First-principles data

crystal, symmetry, system, expt., functional, result
Be2Zn3S5, R3m, on the lattice of Be2Zn3Se5, -, mTASK, computed E_g^dir 4.031 eV
hexagonal LiS, No. 194, (0001) in-plane biaxial strain of +3%, -, HSE06, "computed E_g^dir 2.513 eV; reciprocal of the direction-averaged inverse hole effective mass 0.866 m_0; energy difference ΔE with respect to the unstrained lattice 8.810 meV atom⁻¹; average in-plane normal stress (+ tensile, − compressive) 2.758 GPa"
orthorhombic Zr₄Sr₄O₁₁, No. 38, -, -, v2-sregTM, computed E_g^dir 0.455 eV
C4H8I4Sn, P-421c, at 4.5 GPa, -, LDA, computed E_g^dir 2.563 eV
monoclinic PtZnLa₂O₆, No. 12, -, -, evGW0@PBEsol, computed E_g^dir 3.430 eV
ZnTe, P4/nmm, -, ZnTe (F-43m): band gap = 2.26 eV, r²SCAN+rVV10, computed E_g^dir 0.785 eV
C6H16Cu2N2O12, P-1, at 1.5 GPa, -, HSE06+D3(BJ), computed E_g^dir 0.728 eV
triclinic C₈H₂₀Cu₂I₂N₄S₄, No. 2, under 0.5 GPa, -, DD-RSH-CAM, computed E_g^dir 4.730 eV
tetragonal SrTiO3, I4/mcm, +1.5% biaxial strain in the (110) plane, "unstrained SrTiO3 (perovskite, I4/mcm): band gap = 3.26 eV (single crystal, 3 K, optical absorption)", HSE06, "computed E_g^dir 3.278 eV; energy difference ΔE with respect to the unstrained lattice 5.713 meV atom⁻¹; average in-plane normal stress (+ tensile, − compressive) 5.489 GPa"
keatite (SiO2), P43212, -, "SiO2 (P42/mnm): optical gap = 8.75 eV (single crystal, 290 K, optical absorption threshold)", HSE06, computed E_g^dir 7.496 eV
triclinic AlY₃La₄O₁₂, No. 2, -, -, GW (G₀W₀@HSE06), computed E_g^dir 6.793 eV
triclinic GaHgBr₄, No. 2, -, -, GW (G₀W₀@PBE), computed E_g^dir 4.258 eV
wurtzite ZnS, -, (11-20) in-plane biaxial strain of -1.5%, "unstrained ZnS (2H, P63mc): band gap = 3.91 eV (2 K, gap at Gamma)", PBEsol, computed E_g^dir 2.208 eV
orthorhombic Cd₃BeSeTe₃, No. 38, -, -, HSE06, computed E_g^dir 1.758 eV; reciprocal of the direction-averaged inverse hole effective mass 0.268 m_0
hexagonal WTe₂, No. 187, (0001) in-plane biaxial strain of -1%, -, HSE06, computed E_g^dir 1.519 eV
orthorhombic Zn₂Hg₄MgS₇, No. 44, -, -, HSE06, computed E_g^dir 1.347 eV
ilmenite-type SnZnO₃, -, -, "band gap = 3.7 eV (powder, optical absorption)", M05-2X, computed E_g^dir 7.160 eV
KNaTl2Cl8, I-4, -, -, HSE06, computed E_g^dir 3.516 eV
rhombohedral IrSc₃O₆, No. 148, (0001) in-plane biaxial strain of -1%, -, HSE06, computed E_g^dir 3.881 eV
PbF4, C2/c, -, -, HSE06+D3, computed E_g^dir 2.783 eV
Sr2SBr2, R-3m, -, -, GW (G₀W₀@HSE06), computed E_g^dir 6.238 eV
monoclinic C₅H₄F₂OS₂, No. 15, (100) in-plane biaxial strain of +0.5%, -, HSE06+D3, computed E_g^dir 4.533 eV
orthorhombic YLaO₃, No. 74, (100) in-plane biaxial strain of +2%, -, DD-r²SCANH, computed E_g^dir 5.769 eV
rhombohedral HfSe₂, No. 166, -, "HfSe2 (1T, P-3m1): smallest direct gap = 2.02 eV (reflectivity)", vdW-DF3-opt2, computed E_g^dir 1.340 eV
tetragonal ordered AlP₀.₄As₀.₆, No. 119, under 4 GPa, -, r2SCAN, computed E_g^dir 1.811 eV
CaSc2Te4, I422, on the lattice of CaAl2Te4, -, HSE06, computed E_g^dir 1.457 eV; single-crystal elastic constant C11 28.44 GPa; single-crystal elastic constant C12 30.31 GPa; single-crystal elastic constant C13 26.43 GPa; single-crystal elastic constant C33 117.8 GPa; single-crystal elastic constant C44 -17.13 GPa
monoclinic Cd₆S₂Se₃Te, No. 8, "(001) in-plane biaxial strain of +1.6%, no out-of-plane cell relaxation", -, LDA, computed E_g^dir 0.175 eV
orthorhombic CCl₃F, No. 62, -, -, PBEsol0, computed E_g^dir 7.277 eV
orthorhombic In₂Ba₂O₅, -, -2% uniaxial deformation along [010], "In2Ba2O5 (Ima2): optical gap = 2.94 eV (at an unstated temperature, by diffuse reflectance spectroscopy, on a polycrystal)", DSH, computed E_g^dir 3.083 eV
orthorhombic PdBaS₂, No. 63, "(001) in-plane biaxial strain of -3%, no out-of-plane cell relaxation", -, PBEsol, computed E_g^dir 0.184 eV
monoclinic C₁₂H₈AgN₅O₃, No. 5, -, -, HISS, computed E_g^dir 3.824 eV; reciprocal of the direction-averaged inverse hole effective mass 4.566 m_0
orthorhombic GaAlTe₃, No. 25, -, -, HSE03, computed E_g^dir 1.052 eV